HSE06 hybrid DFT run on Zr4Ti2O3 (C2/m, no. 12) finished: ΔEf = -1.80 eV per atom
HSE06+D3 run on BaSeSO6 (R3, no. 146), ε_biax = +1.6% in the (0001) plane finished: lattice parameter along the a axis = 6.497 Å, c = 17.36 Å, density ρ = 2.704 g/cm³, mean nearest-neighbour distance = 1.659 Å, minimum distance from S to its nearest neighbors = 1.437 Å, longest S bond length in the first coordination shell = 1.437 Å
RPA@r2SCAN run on indium(III) arsenate (I41/a, no. 88) finished: ΔEf = -1.66 eV per atom; vs experiment: InAsO4 (phase not stated): formation enthalpy = -233.8 kcal/mol (298 K)
r2SCAN meta-GGA run on Ir4Ga3Si (P4/mmm, no. 123) finished: ΔEf = -0.44 eV per atom
r2SCAN meta-GGA run on CdZn4Se4Te (R3m, no. 160), ε_biax = +0.8% in the (11-20) plane finished: volume per atom = 25.2 Å³ per atom
vdW-DF3-opt1 run on ZrVC (C2/m, no. 12) finished: ΔEf = -0.56 eV per atom
DFT (PBEsol) run on Ga2PSb (Pmc21, no. 26) finished: ΔEf = -0.21 eV per atom
PET-OMAD-S (machine-learned potential) run on Ru5Cu3 (P-6m2, no. 187) (remark: without LO-TO splitting) finished: highest-frequency Γ mode without LO–TO splitting = 269 1/cm
PET-OMat-S (machine-learned potential) run on Sc3Cu2Zn (P4/mmm, no. 123) (remark: without LO-TO splitting) finished: highest-frequency Γ mode without LO–TO splitting = 217 1/cm
SevenNet-0 (machine-learned potential) run on InGa3SbAs3 (Pm, no. 6) finished: longitudinal sound speed in the polycrystalline material = 3.780 km s⁻¹, vt (polycrystal) = 1.970 km s⁻¹, ΘD (elastic) = 219.7 K
PET-MAD-S 1.6 (machine-learned potential) run on In4Ga2P3Bi3 (Pmm2, no. 25) (remark: metallic, and in good metals electrons carry most of the heat; the lattice part leaves out scattering by electrons, so may be too high) finished: lowest optical-branch frequency at the BZ center (negative for an imaginary mode) = 24.57 1/cm, average κL at 300 K = 3.266 W/(m·K), isotopically pure lattice thermal conductivity κ_pure at 300 K, averaged over x, y and z = 3.275 W/(m·K)
SevenNet-0 (machine-learned potential) run on Ca2AuCuP2 (P-6m2, no. 187) (remark: without LO-TO splitting) finished: highest-frequency Γ mode without LO–TO splitting = 310 1/cm
r2SCAN+D3(BJ)-ATM run on O (P42/mnm), at 3 GPa finished: volume per atom = 13.6 Å³ per atom
AM05 run on barium hexafluoroplatinate(IV) (R-3m, no. 166) (remark: without LO-TO splitting) finished: highest-frequency Γ mode without LO–TO splitting = 594 1/cm
PET-OMAD-S (machine-learned potential) run on Ta3Ir (Pm-3n, no. 223) finished: bulk modulus B0 = 237 GPa
HSE06 hybrid DFT run on FeIr2 (P-3m1, no. 164) finished: volume per atom = 13.7 Å³ per atom
HSE06+D3 run on carbon disulphide (Cmce, no. 64), P = 6 GPa finished: lattice parameter along the a axis = 5.469 Å, lattice constant b = 4.898 Å, c = 8.501 Å, density ρ = 2.220 g/cm³, mean nearest-neighbour distance = 1.537 Å, minimum distance from C to its nearest neighbors = 1.537 Å; vs experiment: CS2 (Cmce): a = 6.344, b = 5.524, c = 8.997 Å (single crystal, 143 K, single-crystal X-ray diffraction, on the paper's own axes); CS2 (Cmce) at ambient pressure: density = 1.554 g/cm³
PET-MAD-S 1.6+D3(BJ) (machine-learned potential) run on bismuth telluride chloride (P63mc, no. 186) finished: average κL at 300 K = 2.379 W/(m·K), lattice contribution to the thermal conductivity normal to the c axis at 300 K = 3.167 W/(m·K), κL,c(300 K) = 0.802 W/(m·K), isotopically pure lattice thermal conductivity κ_pure at 300 K, averaged over x, y and z = 2.389 W/(m·K)
HSE06 hybrid DFT run on Ba10SrLa (I4/mmm, no. 139) finished: volume per atom = 62.8 Å³ per atom
HSE06 hybrid DFT run on Li3SbS3Te (R3m, no. 160) (remark: doubtful) finished: hole effective mass mh* harmonically averaged over directions = 1.573 m_e
optB88-vdW run on Mo2NbIr (P42/mmc, no. 131) (remark: doubtful: it includes the strain energy of another functional's geometry) finished: ΔEf = -0.19 eV per atom
DFT (PBEsol) run on Na6S2Se (I4/mmm, no. 139) finished: bulk modulus B0 = 28 GPa
MS1 run on Ta4MoW5 (P4/mmm, no. 123) finished: volume per atom = 16.3 Å³ per atom
SCAN+rVV10 run on ScGaAu2O6 (P2/m, no. 10) finished: ΔEf = -1.64 eV per atom
SevenNet-0 (machine-learned potential) run on CsTlGeCl5Br (Imm2, no. 44) (remark: without LO-TO splitting) finished: highest-frequency Γ mode without LO–TO splitting = 301 1/cm
DFT (PBEsol) run on KCdP (P4/nmm, no. 129) finished: Hill shear modulus = 19.59 GPa, VRH-averaged elastic modulus E = 49.10 GPa, elastic stiffness constant C11 = 76.73 GPa, elastic stiffness constant C12 = 14.67 GPa, elastic stiffness constant C13 = 18.24 GPa
MACE-MPA-0 (machine-learned potential) run on Sr2AuO4 (I4/mmm) finished: ΔEf = -1.75 eV per atom
HSE06 hybrid DFT run on BaZnSn (P63/mmc, no. 194) (remark: doubtful: it includes the strain energy of another functional's geometry) finished: ΔEf = -0.60 eV per atom
SCAN run on Tl2AlH5 (P4/mmm, no. 123) finished: hole effective mass mh* harmonically averaged over directions = 0.387 m_e
MACE-MPA-0 (machine-learned potential) run on Fe3Ge (Fm-3m, no. 225), +2.4% uniaxial strain parallel to [111] (remark: without LO-TO splitting) finished: highest-frequency Γ mode without LO–TO splitting = 246 1/cm
r2SCAN meta-GGA run on SnAuAgIn (I-4m2) finished: ΔEf = 0.04 eV per atom
PBEsol+SOC run on Ba2RuCdO6 (C2/m) finished: DOS within ~0.4 eV of EF = 0.407 states/eV per atom, highest spin magnetic moment among all atomic sites = 1.219 μ_B, maximum absolute local orbital moment = 0.080 μ_B